Zr6AlAs2 (P-62m) | r2SCAN | volume 20.4 Å³ per atom
Cs5CuSb2 (R-3m), (10-10) surface, 9.2 Å film | r2SCAN+rVV10 (remark: doubtful: the gap is so narrow that the bands may be crossed or inverted) | calculated E_g 0.10 eV
Cd3SSe2 (P63mc) | PET-OMAD-S (machine-learned potential) | E_f -0.58 eV/atom
Fe2Ni7 (P-31m) | r2SCAN+rVV10 | magnetization M 1.20 Bohr magnetons per atom
Zn2AlTe4 (P-42m) | PBEsol | electronic density of states near the Fermi level (within about 0.4 eV) 0.520 states/eV per atom
Ba2Ir3O9 (I23) | optPBE-vdW | electronic density of states near the Fermi level (within about 0.4 eV) 0.555 states/eV per atom
Sc4Ga2CN (P-3m1), point defect V_Sc^0 (next to 3 C), simulation box of 32 atoms | SG4 | electronic density of states near the Fermi level (within about 0.4 eV) 0.620 states/eV per atom
Ni5Al (10-10) (P-62m), 11.2 Å thick layer | r2SCAN+rVV10 | electron work function 4.39 eV
Zr2TiV3N8 (Cm) | r2SCAN | volume 9.9 Å³ per atom
LaPdSi (I41md) | HSE06 | calculated E_g 0.00 eV
YbPdPb (P-62m) | OFR2 | electronic density of states near the Fermi level (within about 0.4 eV) 0.468 states/eV per atom
Fe2Pt2Cu3Ni3 (Pm) | PBEsol | E_f 0.03 eV/atom
Ta2NbMoC3 (R3m), Zr substituting for Ta (3-fold site), 1 in 8 | r2SCAN | electronic density of states near the Fermi level (within about 0.4 eV) 0.388 states/eV per atom
La9Co2Sn3 (P-3m1), point defect V_La^0 (13-fold site), simulation box of 28 atoms | r2SCAN | electronic density of states near the Fermi level (within about 0.4 eV) 0.751 states/eV per atom
YCuSe2 (11-20) (P3m1), 8.1 Å thick layer | HSE06 | IP 5.38 eV
Li4Ba4BiSb3 (I4mm) | vdW-DF2 (remark: doubtful: it includes the strain energy of another functional's geometry) | E_f -1.00 eV/atom
zirconium molybdate (ZrMo2O8) (P-3m1) | r2SCAN+D3(BJ) | unit-cell edge length a 5.911 Å | c-axis lattice parameter 5.680 Å
InPbClI2 (Cmcm), sheet, 2-layer-thick film | LDA (remark: doubtful) | harmonic average of the effective mass of holes over crystal directions 0.614 mₑ
BaZrN2 (100) (P4/nmm), 6.2 Å thick layer | HSE06 | calculated E_g 1.82 eV [lab value: bulk BaZrN2 (P4/nmm): band gap = 1.97 eV (polycrystal, optical absorption edge)]
Sc2Pd3Al (P-3m1) | HSE06 (remark: doubtful: it includes the strain energy of another functional's geometry) | E_f -1.08 eV/atom
BaRh6Si4 (P-6m2), point defect Ge_Si (9-fold site), 1/12 substitution | r2SCAN+SOC (remark: doubtful: it includes the strain energy of another functional's geometry) | substitutional energy 0.99 eV
CsK2CdF5 (Immm) | r2SCAN (remark: doubtful) | harmonic average of the effective mass of holes over crystal directions 1.894 mₑ
Fe3Ge (Pm-3m), Cd substituting for Fe, 1 in 24 | PET-OMat-S (machine-learned potential) | substitutional energy 1.96 eV
MgTi5Ni6 (C2/m) | r2SCAN+rVV10 | electronic density of states near the Fermi level (within about 0.4 eV) 0.930 states/eV per atom
Zr4PtSi (P4/mcc), Ta substituting for Zr, 12.5% Ta | PBEsol | electronic density of states near the Fermi level (within about 0.4 eV) 0.897 states/eV per atom
NiGe4 (P4/nbm) | WC (remark: doubtful: it includes the strain energy of another functional's geometry) | E_f -0.02 eV/atom
BaSn2Ge2 (I4/mmm), neutral Ge-on-Sn antisite, 25-atom cell | r2SCAN+SOC | electronic density of states near the Fermi level (within about 0.4 eV) 0.364 states/eV per atom
Zn3Al3Ga2 (R-3m) | r2SCAN+D3(BJ) (remark: doubtful: it includes the strain energy of another functional's geometry) | mixing energy relative to Zn3Ga5 and Zn3Al5 in the R-3m structure 8.985 meV/atom
YClBr2 (C2/m), sheet, 1 layer | r2SCAN+D3(BJ) | energy of cleavage 0.15 J m-2
MgHN (110) (Ama2), 7.0 Å thick layer | WC (remark: doubtful: it includes the strain energy of another functional's geometry) | surface energy σ 1.05 J m-2
Sr3Ti2AlO9 (P-3m1), point defect V_O^0 (next to 2 Ti), 45-atom simulation cell, with respect to the elemental phases | r2SCAN+rVV10 | ΔE_f 0.13 eV
Zr3Ta2AlC2 (P3m1), Ga substituting for Al, 1 in 4 | r2SCAN | substitutional energy -0.13 eV